Simulation summary

As measured, PbCO3 (Pnma) has a volume of 13.54 Å³/atom (diffraction).
Task: estimate the r2SCAN meta-GGA result for cerussite (PbCO3).
Answer: volume 13.5 Å³/atom

Task: estimate the r²SCAN+U result for MgNi2O3 (space group Immm, no. 71).
Answer: volume 9.2 Å³/atom

Q: What does r²SCAN+rVV10 give for InAlS3 (space group Cmc2_1, no. 36)?
A: The volume is 20.9 Å³/atom.

Task: estimate the r2SCAN meta-GGA result for BaPd(SO4)2 (space group C2/m, no. 12).
Answer: volume 15.7 Å³/atom

Q: What does r2SCAN meta-GGA give for Ba2CrNbS6 (space group C2/m)?
A: The volume is 23.1 Å³/atom.

Task: estimate the r²SCAN+rVV10 result for BaAg2SnSeS3 (space group P1, no. 1).
Answer: volume 25.5 Å³/atom

Q: What does r2SCAN meta-GGA give for Cu3AsSe2S2 (space group C2, no. 5)?
A: The volume is 19.7 Å³/atom.

Task: estimate the r2SCAN meta-GGA result for Ba4MgSi2N6 (space group Fddd, no. 70).
Answer: volume 17.6 Å³/atom

In the lab, PbZrO3 (Pbam) shows a volume of 14.25 Å³/atom (300 K, diffraction).
Task: estimate the r2SCAN meta-GGA result for PbZrO3 (space group Pba2, no. 32).
Answer: volume 14.7 Å³/atom

Task: estimate the r²SCAN+U result for LiVO2 (space group C2/m, no. 12).
Answer: volume 8.9 Å³/atom

Q: What does r²SCAN+rVV10 give for Mg2Sn2AsP3 (space group C2, no. 5)?
A: The volume is 25.4 Å³/atom.

Q: What does r2SCAN meta-GGA give for NASICON-type SrTi4(PO4)6?
A: The volume is 13.0 Å³/atom.

In the lab, CdCrO4 (Cmcm) shows a volume of 14.29 Å³/atom (diffraction).
Q: What does r2SCAN meta-GGA give for α-CdCrO4?
A: The volume is 14.3 Å³/atom.

Task: estimate the r2SCAN meta-GGA result for Ba3Lu2O7 (space group I4/mmm, no. 139).
Answer: volume 16.7 Å³/atom

When Ba2ZnS3 (Pnma) is measured, the volume is 26.74 Å³/atom (diffraction).
Q: What does r²SCAN+rVV10 give for Ba2ZnS3 (space group Pnma)?
A: The volume is 26.4 Å³/atom.

Q: What does r2SCAN meta-GGA give for ScWN3 (space group P2_1/m, no. 11)?
A: The volume is 13.9 Å³/atom.

In the lab, RbLuSe2 (R-3m) shows a volume of 29.06 Å³/atom (153 K, diffraction).
Q: What does r²SCAN+rVV10 give for RbLuSe2 (space group R-3m, no. 166)?
A: The volume is 28.9 Å³/atom.

Task: estimate the r2SCAN meta-GGA result for LaMoO5 (space group P2_1/c, no. 14).
Answer: volume 16.4 Å³/atom

Q: What does r2SCAN meta-GGA give for Na3NiH5 (space group Cmcm, no. 63)?
A: The volume is 10.7 Å³/atom.

Task: estimate the r2SCAN meta-GGA result for Sr4Zr4O11 (space group Pm, no. 6).
Answer: volume 14.7 Å³/atom

Q: What does r²SCAN+rVV10 give for Sr2TeSe (space group R-3m)?
A: The volume is 33.6 Å³/atom.

Q: What does r2SCAN meta-GGA give for ZrAsO4 (space group Cm, no. 8)?
A: The volume is 14.9 Å³/atom.

Measurements on YbZn2 (Imma) find a volume of 21.13 Å³/atom (diffraction).
Task: estimate the r2SCAN meta-GGA result for YbZn2 (space group Imma, no. 74).
Answer: volume 19.6 Å³/atom

Task: estimate the r2SCAN meta-GGA result for Li2CuSb (space group F-43m, no. 216).
Answer: volume 15.6 Å³/atom

Experimentally, AgInSe2 (I-42d) has a volume of 27.00 Å³/atom (diffraction).
Task: estimate the r²SCAN+rVV10 result for AgInSe2 (space group R3m, no. 160).
Answer: volume 27.8 Å³/atom

Q: What does r2SCAN meta-GGA give for G-phase Zr6Ni7Al16?
A: The volume is 15.0 Å³/atom.

Experiment gives Na6MnCl8 (Fm-3m) a volume of 23.59 Å³/atom (diffraction).
Task: estimate the r²SCAN+U result for Na6MnCl8 (space group Fm-3m).
Answer: volume 23.2 Å³/atom

As measured, CuBr2 (C2/m) has a volume of 25.58 Å³/atom (293 K, diffraction).
Task: estimate the r²SCAN+rVV10 result for CuBr2 (space group C2/m, no. 12).
Answer: volume 25.1 Å³/atom

Q: What does r²SCAN+rVV10 give for ScInSe3 (space group Cmc21)?
A: The volume is 25.5 Å³/atom.

Q: What does r²SCAN+rVV10 give for Ba2GeTe2S2 (space group P2_1/m, no. 11)?
A: The volume is 31.8 Å³/atom.

Experiment gives NH4MnAs3S6 (R3) a volume of 17.63 Å³/atom (93 K, diffraction).
Task: estimate the r2SCAN meta-GGA result for NH4MnAs3S6 (space group R3, no. 146).
Answer: volume 18.4 Å³/atom

Task: estimate the r²SCAN+rVV10 result for HgGeS (space group Pmmn, no. 59).
Answer: volume 23.8 Å³/atom